DFT results

Q: What does GFN1-xTB (tight binding) give for rhombohedral Ti₃VC₂N₂ (R3m) (-1.5% (0001) biaxial strain)?
A: The volume is 8.8 Å³/atom.

Q: What does PET-MAD-S 1.6 (machine-learned potential) give for trigonal Cs₂NbF₆ (P-3m1)?
A: The volume is 19.0 Å³/atom.
Experimentally, it has a volume of 19.50 Å³/atom (293 K, diffraction).

Q: What does DFT-PBEsol give for orthorhombic AgAuSn₈ (C222)?
A: The volume is 24.9 Å³/atom.

Q: What does GFN1-xTB (tight binding) give for rhombohedral In₃Ga₂Al₂P₇ (R3m)?
A: The volume is 23.6 Å³/atom.

Q: What does PET-OMat-S (machine-learned potential) give for tetragonal BiCuSeO (P4/nmm) (at p = 2.5 GPa)?
A: The volume is 17.2 Å³/atom.

Task: estimate the PET-OMat-S (machine-learned potential) result for tetragonal Hf₂TiMoN₄ (P4mm).
Answer: volume 10.9 Å³/atom

Task: estimate the PET-OMat-S (machine-learned potential) result for HfZrO4 (Pc) (-1% biaxial strain in the (001) plane).
Answer: volume 11.3 Å³/atom

Q: What does DFT-PBEsol give for NaCl-type hafnium carbide?
A: The volume is 12.3 Å³/atom.

Q: What does DFT (LDA) give for monoclinic Sn₄SSeTe₂ (C2/m)?
A: The volume is 27.2 Å³/atom.

Q: What does DFT-PBE give for cubic AgInIr₄O₈ (F-43m)?
A: The volume is 13.1 Å³/atom.

Task: estimate the DFT-PBE result for tetragonal ordered AlP₀.₂As₀.₈ (I-4) (-4.5% (001) biaxial strain).
Answer: volume 21.9 Å³/atom

Q: What does DFT (LDA) give for trigonal Ga₃P₂As (P3m1)?
A: The volume is 20.8 Å³/atom.

Task: estimate the DFT-PBE result for hexagonal NaLiS (P6₃/mmc).
Answer: volume 18.0 Å³/atom

Task: estimate the DFT-PBE result for trigonal InB₂AlN₄ (P3m1).
Answer: volume 9.4 Å³/atom

Q: What does RPBE give for orthorhombic ordered VSi₀.₅Ge₁.₅ (Amm2)?
A: The volume is 14.8 Å³/atom.

Task: estimate the EAM (force field) result for orthorhombic ordered W₀.₆Mo₀.₄ (Fmmm).
Answer: volume 15.8 Å³/atom

Q: What does DFT-PBEsol give for tetragonal NiAuSi₄ (P4/mmm) (at p = 6 GPa)?
A: The volume is 14.7 Å³/atom.

Q: What does PET-MAD-S 1.6 (machine-learned potential) give for Rb2LiRhBr6 (P-3m1)?
A: The volume is 30.0 Å³/atom.

Q: What does PET-OMat-S (machine-learned potential) give for orthorhombic gadolinium scandate?
A: The volume is 12.8 Å³/atom.
When it is measured, the volume is 12.47 Å³/atom (diffraction).

Task: estimate the DFT-r2SCAN result for monoclinic In₂YAlN₄ (C2).
Answer: volume 14.7 Å³/atom

Task: estimate the DFT-r2SCAN result for orthorhombic Li₅PS₄Cl₂ (Amm2).
Answer: volume 18.4 Å³/atom

Task: estimate the DFT-PBE result for hexagonal tin carbide (P6₃mc).
Answer: volume 16.4 Å³/atom

Q: What does DFT-PBEsol give for SiO2 (P6222)?
A: The volume is 13.9 Å³/atom.
When SiO2 (P6222) is measured, the volume is 13.23 Å³/atom (diffraction).

Task: estimate the DFT-PBE result for rhombohedral Ca₂SiCO₆ (R32) (+1.2% (0001) biaxial strain).
Answer: volume 13.7 Å³/atom